{"compound": "Sr2TaO4", "space_group": "I4/mmm", "method": "r2SCAN", "unit-cell edge length a [Å]": 4.024, "lattice constant c [Å]": 12.65, "density [g/cm3]": 6.811, "mean distance to the closest neighbouring atom [Å]": 2.142, "smallest first-neighbour distance of oxygen [Å]": 2.012, "distance from O to its farthest first-shell neighbor [Å]": 2.051}
{"compound": "BaAlGeH", "space_group": "P3m1", "observed": "a = 4.345, c = 5.216 Å (300 K, diffraction)", "method": "PBEsol", "unit-cell edge length a [Å]": 4.328, "lattice constant c [Å]": 5.089, "density [g/cm3]": 4.785, "mean distance to the closest neighbouring atom [Å]": 2.148, "smallest first-neighbour distance of germanium [Å]": 2.536, "distance from Ge to its farthest first-shell neighbor [Å]": 2.536}
{"compound": "wadsleyite (magnesium orthosilicate)", "space_group": "Imma", "observed": "a = 5.698, b = 11.462, c = 8.257 Å (single crystal, single-crystal diffraction at zero pressure, on the paper's own axes), density = 3.49 g/cm³ (beta (modified spinel))", "method": "HSE06", "unit-cell edge length a [Å]": 5.697, "b-axis length [Å]": 11.43, "lattice constant c [Å]": 8.251, "density [g/cm3]": 3.479, "mean distance to the closest neighbouring atom [Å]": 1.779}
{"compound": "Ag3BiTe4", "space_group": "C2/m", "method": "r2SCAN", "unit-cell edge length a [Å]": 11.78, "b-axis length [Å]": 8.536, "lattice constant c [Å]": 4.439, "density [g/cm3]": 7.761, "mean distance to the closest neighbouring atom [Å]": 2.861, "angle between the a and c axes of the conventional cell [deg]": 90.08}
{"compound": "KNbO3", "space_group": "Pm-3m", "observed": "a = 4.021 Å (cubic perovskite, high-temperature cubic phase), density = 4.634 g/cm³ (cubic perovskite, calculated from crystal structure)", "method": "r2SCAN", "unit-cell edge length a [Å]": 3.997, "density [g/cm3]": 4.682, "mean distance to the closest neighbouring atom [Å]": 2.164}
{"compound": "Sc5Bi4Se", "space_group": "Immm", "method": "r2SCAN", "unit-cell edge length a [Å]": 4.160, "b-axis length [Å]": 5.932, "lattice constant c [Å]": 20.95, "density [g/cm3]": 7.319, "mean distance to the closest neighbouring atom [Å]": 2.923}
{"compound": "CdCu7O8", "space_group": "P3m1", "system": "(0001) plane strained biaxially by -0.5%", "method": "r2SCAN", "unit-cell edge length a [Å]": 3.148, "lattice constant c [Å]": 21.77, "density [g/cm3]": 6.090, "mean distance to the closest neighbouring atom [Å]": 1.933, "smallest first-neighbour distance of cadmium [Å]": 2.161, "distance from Cd to its farthest first-shell neighbor [Å]": 2.183}
{"compound": "Mg2Pt2ZnIn", "space_group": "P-4m2", "system": "pressurized to 8 GPa", "method": "r2SCAN", "unit-cell edge length a [Å]": 4.264, "lattice constant c [Å]": 6.062, "density [g/cm3]": 9.323, "mean distance to the closest neighbouring atom [Å]": 2.602, "smallest first-neighbour distance of zinc [Å]": 2.573, "distance from Zn to its farthest first-shell neighbor [Å]": 2.573}